## Sn₂In₂Pd (P4bm)
DFT (r2SCAN) results
share of sunlight that a flat surface absorbs: 26 %
plasmonic quality −ε1/ε2 at 532 nm: 0.92
reflectance at 532 nm: 74 %
transmittance of daylight through a film 10 nm thick: 15 %

## PaNa₃Te₄ (I-43m)
r2SCAN+rVV10 results
formation energy: -0.9 eV/atom

## InZrPt₂ (P6₃/mmc)
DFT (r2SCAN) results
spin polarisation of the current, negative for the minority spin: 0.0 %
lowest plasma frequency of any direction: 3.82 eV
highest plasma frequency of any direction: 4.74 eV
resistivity times mean free path: 13.8 10⁻¹⁶ Ω m²
resistivity times mean free path, along the best axis: 12.7 10⁻¹⁶ Ω m²
resistivity times mean free path, along the worst axis: 16.7 10⁻¹⁶ Ω m²

## PdSrP (P-6m2)
DFT (PBEsol) results
density: 5.82 g/cm³
states at Fermi level: 0.48 per eV per atom

## ScAgS₂ (I4₁md)
DFT (r2SCAN) results
calculated band gap: 0.8 eV

## AcOsPO (P4/nmm)
PET-MAD results
rise of pressure for each kelvin at fixed volume and 300 K by a learned potential: 2.67 MPa/K

## Zn₄PtBa (P-6m2)
r2SCAN+rVV10 results
volume: 19 Å³/atom

## Nb₂HfC₃ (P-3m1)
DFT (PBEsol) results
calculated band gap: 0.0 eV

## Heusler Pd2ZrAl (Fm-3m)
DFT (r2SCAN) results
formation energy: -0.8 eV/atom

## Ga₂SrSi (Cmcm)
r2SCAN+rVV10 results
magnetic moment: 0.0 μB/atom

## Ge₃SbTe₄I (P3m1)
r2SCAN+rVV10 results
magnetic moment: 0.0 μB/atom

## PdSrH₂ (P4/mbm)
DFT (r2SCAN) results
volume: 14 Å³/atom

## VCu₃Te₃Se (R3m)
DFT (r2SCAN) results
static dielectric constant: 10

## CuMgScP₂ (P3m1)
DFT (r2SCAN) results
magnetic moment: 0.0 μB/atom

## HfGeSi (Cmcm), element: Ge
PET-OMAD, harmonic (on a structure that the potential relaxed and DFT didn't) results
lowest optical phonon at Γ (negative if imaginary) by a learned potential: 104 cm⁻¹
highest phonon at Γ without the LO shift by a learned potential: 415 cm⁻¹
lowest phonon among the waves that double the cell (negative if imaginary) by a learned potential: 64 cm⁻¹
top of the phonon spectrum by a learned potential: 420 cm⁻¹
mean phonon frequency by a learned potential: 196 cm⁻¹
ratio of the lowest phonon gap's upper edge to its lower (1 if there is no gap) by a learned potential: 1.05

## YBiSb2O8 (C2)
DFT (r2SCAN) results
magnetic moment: 0.0 μB/atom

## Ga₂TlAsSe₆ (P1)
hybrid DFT (HSE06) results
calculated least direct gap: 2.11 eV

## Cs3Bi2Cl9 (P-3m1)
r2SCAN+rVV10 results
largest Brillouin figure n⁷p²/ρv: 466.6 10⁻⁹ m² s/kg
change of the mean refractive index with pressure: 50.48 10⁻³ per GPa
largest stress-optic coefficient: 6 per TPa
largest acousto-optic figure of merit for longitudinal sound: 40.26 10⁻¹⁵ s³/kg

## ZnAs (F-43m)
r2SCAN+rVV10 results
volume: 22 Å³/atom
measured: ZnAs (Pbca): volume = 19.46 Å³/atom (100 K, diffraction)

## Hg₂Ca₃ (P4/mbm)
r2SCAN with the coupling to phonons results
Sommerfeld coefficient γ in r2SCAN: 10.59 mJ/(mol K²)

## PbCdNa₂ (F-43m)
isotropic Eliashberg theory in PBEsol results
superconducting temperature by isotropic Eliashberg theory: 0.0 K

## LiSbS2 (C2/c)
hybrid DFT (HSE06) results
calculated least direct gap: 0.79 eV

## NaSi₂BO₆ (P4₃2₁2)
DFT (r2SCAN) results
formation energy: -2.8 eV/atom

## LiPO₃ (Cc)
r2SCAN+rVV10 results
calculated least direct gap: 6.38 eV